formula; symmetry; case; experiment; theory; result
trigonal Pd2 Y3 Zn1; P-3m1, no. 164; -; -; r2SCAN; "unit-cell parameter a 4.975 Å; lattice parameter c 12.21 Å"
Zr3CoAl3Sn2; P31m; -; -; r2SCAN; "unit-cell parameter a 7.021 Å; lattice parameter c 3.997 Å"
monoclinic Mg1 O6 Zn5; Pm, no. 6; substitutional Cu on the Zn site (CuZn) (site 3 of 5), on 1 of 10 sublattice sites; -; r2SCAN; "unit-cell parameter a 5.555 Å; unit cell dimension b 3.228 Å; lattice parameter c 7.884 Å; average distance from the dopant site to its 4 nearest neighbors 1.979 Å; ΔV_atom/V_atom -0.145 %"
K2TiO3; Cmcm; Rb substituting for K, 1 in 12; -; HSE06; "unit-cell parameter a 10.14 Å; unit cell dimension b 6.990 Å; lattice parameter c 5.458 Å; average distance from the dopant site to its 5 nearest neighbors 2.857 Å; ΔV_atom/V_atom 0.892 %"
trigonal Hf1 Nb1 S10 Zr3; P3m1, no. 156; substitutional Sb on the S site (SbS) (site 7 of 10), on 1 of 30 sublattice sites; -; r²SCAN+D3(BJ); "unit-cell parameter a 3.612 Å; lattice parameter c 29.16 Å; average distance from the dopant site to its 3 nearest neighbors 2.903 Å; ΔV_atom/V_atom 0.366 %"
β-MoB2; -; -; a = 3.012, c = 20.94 Å (powder XRD); r2SCAN; "unit-cell parameter a 3.013 Å; lattice parameter c 20.88 Å"
Ti2PdAl8; P4/mmm; Hf substituting for Ti, 1 in 8; -; r2SCAN; "unit-cell parameter a 4.084 Å; lattice parameter c 10.62 Å; average distance from the dopant site to its 12 nearest neighbors 2.865 Å; ΔV_atom/V_atom 0.734 %"
trigonal Cl6 Ge1 Rb1 Sc1; P312, no. 149; -; -; r2SCAN; "unit-cell parameter a 6.737 Å; lattice parameter c 7.188 Å"
ZnCdTe2; P3m1; Sb substituting for Te (site 5 of 6), 1 in 18; -; r2SCAN; "unit-cell parameter a 4.440 Å; lattice parameter c 22.31 Å; average distance from the dopant site to its 4 nearest neighbors 2.743 Å; ΔV_atom/V_atom -0.419 %"
monoclinic Al3 As6 Ga5 P2; Pm, no. 6; substitutional Ge on the Ga site (GeGa) (site 5 of 5), on 1 of 10 sublattice sites; -; r2SCAN; "unit-cell parameter a 6.902 Å; unit cell dimension b 3.989 Å; lattice parameter c 13.18 Å; average distance from the dopant site to its 4 nearest neighbors 2.482 Å; ΔV_atom/V_atom 0.693 %"
tetragonal Ag3 Cu2; I4/mmm, no. 139; -; -; r2SCAN; "unit-cell parameter a 2.823 Å; lattice parameter c 18.77 Å"
cubic Mn1 Rh2 Zr1; Fm-3m, no. 225; -; -; r2SCAN; unit-cell parameter a 6.335 Å